First-principles data

r2SCAN predicts that AgHg<sub>2</sub>InS<sub>4</sub> (Cm) has an atomic volume of 25.4 A^3/atom.
HSE06 predicts that K<sub>2</sub>ZnTe<sub>2</sub> (Ibam) has a net spin moment of 0.00 μB per atom.
r2SCAN predicts that Mg<sub>2</sub>Pt (Fd-3m) has a bulk elastic modulus of 87 GPa.
HSE06 predicts that AlVO3 (R3c) has a maximum local magnetic moment of 1.55 μ_B, a spontaneous magnetization of 0.50 T and an E(lowest non-FM order) − E(FM) of 5 meV per magnetic atom.
r2SCAN predicts that Pd<sub>4</sub>GaSi (Pmc2<sub>1</sub>) has an atomic volume of 14.5 A^3/atom.
HSE06 predicts that Cd<sub>2</sub>Zn (Fm-3m) has a computed electronic band gap of 0.00 eV.
HSE06 predicts that Ba<sub>7</sub>ZnTa<sub>32</sub>O<sub>88</sub> (P312) has a computed electronic band gap of 4.86 eV.
r2SCAN predicts that RhIn<sub>2</sub> (P4/mmm) has an elongation of the equilibrium crystal habit of 1.06, a flatness of the Wulff polyhedron of 1, a Wulff area fraction of the main facet family of 46 %, a weighted surface energy of the Wulff shape of 0.91 J/m², an energy of formation of a 5 nm nanocrystal of -0.268 eV per atom and a sphericity Ψ of the equilibrium particle shape of 0.93.
r²SCAN+rVV10 predicts that La₃TlN (#221) has an atomic volume of 26.7 A^3/atom.
r²SCAN+U gives the (131) facet of Mg<sub>5</sub>VO<sub>6</sub> (C2/m) a γ<sub>surf</sub> of 1.14 J/m².
r2SCAN predicts that the (001) facet of ScIn<sub>3</sub>S<sub>6</sub> (I4<sub>1</sub>/amd) has a γ<sub>surf</sub> of 0.22 J/m².
r2SCAN gives Sc<sub>4</sub>SnO (C2/c) a density of 4.49 g/cm³, an energy above the convex hull of competing phases of 111 meV atom⁻¹, an atomization energy per atom of 5.00 eV per atom and a DOS at E<sub>F</sub> of 0.38 per eV per atom.
r2SCAN gives Re<sub>2</sub>FeSn (F-43m) a density of 14.88 g/cm³, an energy above the convex hull of competing phases of 450 meV atom⁻¹, an atomization energy per atom of 5.30 eV per atom and a DOS at E<sub>F</sub> of 0.70 per eV per atom.
r²SCANh gives MgZn<sub>15</sub>Ge<sub>16</sub>As<sub>8</sub>P<sub>24</sub> (P1) a net spin moment of 0.00 μB per atom.
r2SCAN predicts that Re<sub>2</sub>FeGe (I-4m2) has a maximum local magnetic moment of 2.58 μ_B, a spontaneous magnetization of 0.57 T and an absolute value of the spin polarization at E<sub>F</sub> of 30 %.
a Pourbaix diagram (r²SCAN+rVV10, with tabulated energies of ions and oxides) gives PtAgBi<sub>2</sub> (P-3m1) (pH: 7) a ΔG<sub>pbx</sub> (pH 7, 0.65 V) of 0.31 eV per atom, a dissolved plus gaseous atom fraction on an O- and H-free basis (pH = 7, E = 0.65 V) of 50 % and a volume of O-bearing solid corrosion products normalized to the volume of material consumed (pH 7, 0.65 V) of 0.0.
r2SCAN gives Ti3PdAl4 (P4/mmm) a bulk elastic modulus of 130 GPa.
r2SCAN predicts that the (103) facet of Sr<sub>2</sub>H<sub>2</sub>Te (I4/mmm) has an ionization energy of 3.75 eV.
r²SCAN+rVV10 gives CuMgInTe<sub>3</sub> (C222) an atomic volume of 31.0 A^3/atom.
r²SCAN+rVV10, without spin-orbit coupling, averaged at 300 K, over all directions gives ordered InSe<sub>0.5</sub>S<sub>2.5</sub> (P1) an avg. m<sub>h</sub>* of 2.60 m₀.
r²SCAN+rVV10 predicts that In<sub>2</sub>SnSe<sub>4</sub> (Pnma) has a density of 6.26 g/cm³, an energy above the convex hull of competing phases of 17 meV atom⁻¹ and an atomization energy per atom of 3.40 eV per atom.
r2SCAN predicts that the (0001) facet of Mg<sub>2</sub>Al<sub>7</sub> (P-31m) has a γ<sub>surf</sub> of 0.75 J/m².
a search for surface states (r²SCAN) gives Cu<sub>2</sub>CdGeSe<sub>2</sub>S<sub>2</sub> (C2) a computed intrusion of empty surface bands into the bulk gap of 0.00 eV, a computed energy by which filled surface states extend into the bandgap of 0.00 eV and a computed total in-gap energy width of surface states of 0.00 eV.
r²SCAN+rVV10 gives CaPrCrO<sub>4</sub> (Cmc2<sub>1</sub>) a ΔE<sub>f</sub> of -3.19 eV per atom.
HSE06 predicts that SrO<sub>2</sub> (Immm) has an atomic volume of 15.2 A^3/atom. When SrO2 (I4/mmm) is measured, the volume is 13.76 Å³/atom (diffraction).
PBEsol gives Ti<sub>2</sub>W (P-3m1) a density of 9.76 g/cm³, an energy above the convex hull of competing phases of 34 meV atom⁻¹ and a DOS at E<sub>F</sub> of 1.44 per eV per atom.
r²SCAN+rVV10 predicts that the (112) facet of Hf<sub>5</sub>O<sub>2</sub> (C2/c) has an E<sub>vac</sub> − E<sub>F</sub> of 3.89 eV.
r2SCAN gives HfZr2N4 (Cmcm) a density of 8.15 g/cm³, an energy above the convex hull of competing phases of 61 meV atom⁻¹ and an atomization energy per atom of 7.05 eV per atom.
r2SCAN gives Nd<sub>2</sub>ZnSi<sub>3</sub> (Imm2) (remark: 4f moments left out) a net spin moment of 0.00 μB per atom.
r²SCAN+rVV10 predicts that Na<sub>4</sub>PbO<sub>4</sub> (P-1) has an atomic volume of 15.2 A^3/atom.
r2SCAN predicts that Cu<sub>7</sub>Ag (Fm-3m) has a modulus of elasticity in shear of 52 GPa and an E of 140 GPa.
PBEsol gives eta-carbide Nb<sub>3</sub>Cr<sub>3</sub>C a ΔE<sub>f</sub> of -0.22 eV per atom.